When marcasite FeS2 is calculated with PET-OMAD-S (machine-learned potential), the volume per atom is 13.0 Å³/atom. As measured, FeS2 (Pnnm) has a volume of 13.61 Å³/atom (diffraction).
When ordered WS0.5Se1.5 [No. 12] (+3% (100) biaxial strain) is calculated with MACE-MPA-0+D3(BJ) (machine-learned potential), the volume per atom is 20.9 Å³/atom.
We ran PET-MAD-S 1.6+D3(BJ) (machine-learned potential) on CdCl2 [R-3m] and found that its volume per atom is 24.7 Å³/atom. In experiments on it, the volume is 24.94 Å³/atom (diffraction).
We ran DFT-PBEsol on MoOS [P4/nmm] and found that its volume per atom is 13.7 Å³/atom.
We ran PET-MAD-S 1.6 (machine-learned potential) on ordered Sn0.5Ge1.5Pb [No. 119] (+1.5% (001) biaxial strain) and found that its volume per atom is 31.6 Å³/atom.
We ran MACE-MPA-0 (machine-learned potential) on La2MnAlO6 [P4/mmm] and found that its volume per atom is 11.7 Å³/atom.
When NaSbBr2Cl2 [No. 6] is calculated with PET-MAD-S 1.6+D3(BJ) (machine-learned potential), the volume per atom is 29.2 Å³/atom.
When NaSbTe2 [No. 156] is calculated with BLYP, the volume per atom is 43.9 Å³/atom.
We ran DFT-PBEsol on CuFeRh2F12 [No. 2] and found that its volume per atom is 11.7 Å³/atom.
When ordered W0.5Mo0.5 [No. 65] is calculated with PET-OMat-S (machine-learned potential), the volume per atom is 16.0 Å³/atom.
When BiGaO3 [No. 12] (-0.8% axial strain in the [001] direction) is calculated with PBE+D4, the volume per atom is 13.5 Å³/atom.
We ran DFT-PBEsol on ordered Mg0.25Zn0.75O [No. 38] and found that its volume per atom is 12.4 Å³/atom.
We ran vdW-DF-cx on ordered Sn0.5Si0.5C [No. 115] and found that its volume per atom is 13.2 Å³/atom.
When Na3LiFe4Se8 [No. 1] is calculated with DFT-PBE, the volume per atom is 26.1 Å³/atom.
When ZnS [No. 186] is calculated with DFT-PBEsol, the volume per atom is 19.2 Å³/atom. When it is measured, the volume is 19.78 Å³/atom (16-layer polytype, diffraction).
When AuGe2 [Fm-3m] is calculated with MS2, the volume per atom is 19.8 Å³/atom.